DFT results

Formula; Space group; Functional; Cell volume per atom [Å³/atom]; measured
MgFeCrO₄ (magnesium iron chromium oxide); Imma; r²SCAN+U; 10.6; -
In₂V₂O₇ (indium vanadium oxide); C2/m; DFT-r2SCAN; 13.3; -
Sr2AlSbO6; Fm-3m; r²SCAN+rVV10; 11.6; -
Ba6Ti7Ta9O42; P3; DFT-r2SCAN; 13.2; -
Ca₄OF₆; P4₂/nmc; DFT-r2SCAN; 14.4; -
GeSeS; P2₁/c; r²SCANh; 27.4; -
Mg₂AlCr₃S₈ (magnesium aluminum chromium sulfide); R3̄m; DFT-r2SCAN; 18.8; -
La₂GaP (lanthanum gallium phosphide); Cmcm; DFT-HSE06; 28.5; -
RbTbSe₂ (rubidium terbium selenide); R3̄m; DFT-r2SCAN; 30.8; volume 30.37 Å³/atom (153 K, diffraction)
Zn₈TeS₇; F4̄3m; DFT-HSE06; 21.0; -
Bi₃InSe₆ (bismuth indium selenide); R3m; r²SCAN+rVV10; 28.1; -
AgZnInSe3; Cc; r²SCAN+rVV10; 25.8; -
Ba₃Te₂O₉; R3̄c; r²SCAN+rVV10; 14.9; Ba3Te2O9 (P63/mmc): volume 15.19 Å³/atom (diffraction)
matlockite-type SrBrF; P4/nmm; DFT-r2SCAN; 22.0; -
SnGeO4; I-4; r²SCAN+rVV10; 18.1; -
CaBe2N2; I4/mcm; rev-vdW-DF2; 10.4; volume 10.64 Å³/atom (diffraction)